Calculated properties

ordered MoSe₁.₅Te₀.₅ (space group P3m1), -1.2% biaxial strain in the (0001) plane; PBE+D3(BJ) (remark: doubtful); mean electronic relative permittivity 15.69; long-wavelength refractive index (mean over directions) 3.961
rutile stannic oxide (space group P4₂/mnm), at 12 GPa; PBE0@PBE; calculated smallest direct gap 4.094 eV; vs lab value: SnO2 (rutile, P42/mnm) at ambient pressure: band gap 3.8 eV (powder, UV-vis-NIR diffuse reflectance)
Mg₂Mn₂N (space group P4/mmm); PBE (remark: not the ground state); lattice constant a 4.346 Å; lattice constant c 3.657 Å; density 4.146 g/cm³; mean distance to the nearest neighbour 2.169 Å; shortest distance from Mn to its first shell of neighbours 1.829 Å; longest distance from Mn to its first shell of neighbours 3.073 Å
orthorhombic silver aluminum oxide, -1.2% biaxial strain in the (010) plane; WC; energy relative to the unstrained cell 1.420 meV/atom; mean in-plane stress, positive in tension -1.492 GPa
HfZrCN (space group P3m1); PW91; density of states within about 0.2 eV of the Fermi level 0.317 states/eV per atom; mean Fermi velocity 5.088 10⁵ m/s
lanthanum orthoferrite (space group P3m1); HSE06; largest spin moment on one atom 4.145 μB; vs lab value: LaFeO3 (Pnma): ordered moment 4 μB (for Fe, 290 K, neutron powder diffraction)
ordered SnS₀.₂Te₀.₈ (space group I4/mmm), -0.75% uniaxial strain along [001]; PBE; energy relative to the unstrained cell 0.611 meV/atom; uniaxial stress, positive in tension -0.834 GPa
MnSb₂Se₄ (space group C2/m), spins ferromagnetic; r2SCAN; calculated band gap 0.62 eV; vs lab value: MnSb2Se4 (C2/m): band gap 0.31 eV (powder, infrared diffuse reflectance)
metallic rhodium (space group Fd-3m); PBE; volume 15.1 Å³/atom; vs lab value: Rh (Fm-3m): volume 13.75 Å³/atom (diffraction)
Zn₂AsBr (space group R3m), +2.25% shear strain between [0001] and [1-100]; LDA; energy relative to the unstrained cell 0.329 meV/atom; shear stress 0.194 GPa
hexagonal diamond silicon, +0.8% uniaxial strain along [0001]; modified Tersoff (force field); energy relative to the unstrained cell 0.751 meV/atom; uniaxial stress, positive in tension 1.510 GPa
SrCaVO₄ (space group I4mm), -0.8% uniaxial strain along [001]; revPBE; density of states within about 0.2 eV of the Fermi level 0.321 states/eV per atom; spin polarisation near the Fermi level 84.09 %; largest spin moment on one atom 0.763 μB
Si5GeN8 (space group Pm), -3% uniaxial strain along [100]; PET-MAD-S 1.6 (machine-learned potential); energy relative to the unstrained cell 8.434 meV/atom; uniaxial stress, positive in tension -8.210 GPa
ordered In₀.₄Ga₀.₆As (space group Imm2), -2.4% biaxial strain in the (001) plane; r2SCAN; energy relative to the unstrained cell 9.717 meV/atom; mean in-plane stress, positive in tension -2.670 GPa
HfVCN (space group R3m); PET-OMat-S (machine-learned potential); bulk modulus 247 GPa
HfSSe (space group P3m1); B3PW91; calculated band gap 1.79 eV
WSiC₂ (space group Cm), -0.5% uniaxial strain along [100]; PBEsol; calculated band gap 0.00 eV
CaPd₂P₂ (space group I4/mmm), +3% biaxial strain in the (001) plane; r2SCAN; density of states within about 0.2 eV of the Fermi level 0.342 states/eV per atom; energy relative to the unstrained cell 14.02 meV/atom; mean in-plane stress, positive in tension 4.342 GPa
Ba₂NiWSe₆ (space group Fm-3m); revPBE; density of states within about 0.2 eV of the Fermi level 0.663 states/eV per atom
Ge2SbPO (space group Cm), -2.25% biaxial strain in the (100) plane; PBEsol; energy relative to the unstrained cell 8.897 meV/atom; mean in-plane stress, positive in tension -2.993 GPa
ordered Al₀.₅Ga₀.₅N (space group P3m1); PBE+D3(BJ); density 5.048 g/cm³; mean distance to the nearest neighbour 1.909 Å; lattice constant a 3.055 Å; lattice constant c 20.31 Å; mean distance from the Ga site to its first shell of neighbours 1.938 Å
InAl₂Sb₃ (space group P3m1), +1% uniaxial strain along [0001]; SevenNet-l3i5 (machine-learned potential) (remark: without LO-TO splitting); top optical phonon 265 cm-1
SnPtS₄ (space group P2/m); PBE+D3(BJ); bulk modulus 45 GPa
lithium bismuthate (space group R-3c); PBEsol; volume 12.0 Å³/atom